With r2SCAN meta-GGA, we obtain for GaInO3 II an atomic volume of 11.5 Å3/atom. Experimentally, GaInO3 (P63/mmc) has a volume of 11.42 Å³/atom (diffraction). With DFT-LDA, we obtain for GeSiC2 (No. 156) (+2% equibiaxial strain in (0001)) an atomic volume of 11.4 Å3/atom. With SevenNet-l3i5 (machine-learned potential), we obtain for SiGe3 (No. 156) an atomic volume of 22.9 Å3/atom. With MACE-MPA-0 (machine-learned potential), we obtain for CdZnSn4O10 (No. 38) (-2% equibiaxial strain in (010)) an atomic volume of 13.8 Å3/atom.